Cr3C2 (Pnma): calculated and measured properties

Cohesive energy: experiment: 5.67 eV per atom (orthorhombic, atomization energy from thermochemical data at 298 K); 5.59 eV per atom (from measured formation heat and elemental cohesive energies) | calculated: RPA, on the r2SCAN structure 5.13 eV/atom; r2SCAN+rVV10 5.37 eV/atom; r2SCAN 5.14 eV/atom; PBE 5.73 eV/atom
Young's modulus: experiment: 385 GPa (orthorhombic); 380 GPa (orthorhombic); 386 GPa (297 K); 400 GPa | calculated: PBEsol 474 GPa; vdW-DF3-opt2 448 GPa; r2SCAN+D3 418 GPa; PBE 434 GPa; SCAN 416 GPa; r2SCAN 401 GPa; revTPSS 483 GPa; r2SCAN+D4 413 GPa; vdW-DF2 349 GPa; revPBE+D3 484 GPa; LDA 494 GPa; BLYP 365 GPa; BEEF-vdW 433 GPa; r2SCAN+rVV10 414 GPa
Bulk modulus: experiment: 292 GPa (powder, synchrotron XRD in a diamond anvil cell to 44.5 GPa) | calculated: r2SCAN+rVV10 242 GPa; RPBE 305 GPa; LDA 370 GPa; PBE 322 GPa; BLYP 284 GPa; PBEsol 350 GPa; vdW-DF-cx 343 GPa; rVV10 309 GPa; revTPSS 345 GPa; r2SCAN+D3 245 GPa; revPBE+D3 346 GPa; BEEF-vdW 316 GPa; r2SCAN 233 GPa; OFR2 334 GPa
Formation energy: experiment: -21.008 kcal/mol, or -0.1822 eV/atom (formation enthalpy, 298 K); -81.1 kJ/mol, or -0.1681 eV/atom (formation enthalpy, 298 K, adiabatic oxygen combustion calorimetry); -87.86 kJ/mol, or -0.1821 eV/atom (formation enthalpy, 298 K) | calculated: PBE -0.115 eV/atom; vdW-DF-cx -0.221 eV/atom; PBE0 0.299 eV/atom; SCAN 0.018 eV/atom; RPA, on the r2SCAN structure -0.11 eV/atom; MACE-MPA-0 (a learned potential that was trained on PBE), at its own relaxed structure and not DFT's -0.109 eV/atom; PBEsol -0.21 eV/atom; revPBE -0.076 eV/atom; HSE06+D3 0.211 eV/atom; MACE-MPA-0 (machine-learned potential) -0.168 eV/atom; vdW-DF2 0.063 eV/atom; r2SCAN -0.004 eV/atom; MS2 0.018 eV/atom; LDA -0.23 eV/atom
Band gap: experiment: 0 eV (metallic, no gap) | calculated: OFR2 0.00 eV; HSE06 0.00 eV; LDA 0.00 eV; r2SCAN 0.00 eV; rev-vdW-DF2 0.00 eV; PBE 0.00 eV; PBEsol 0.00 eV
Lattice thermal conductivity at 300 K: experiment: 19 W/(m K) (thermal conductivity); 19.2 W/(m K) (thermal conductivity, 293 K, zero porosity); 0.188 W/(cm K), or 18.8 W/(m K) (thermal conductivity); 19.26 W/(m K) (thermal conductivity, ceramic, 293 K) | calculated: r2SCAN 16 W/(m K)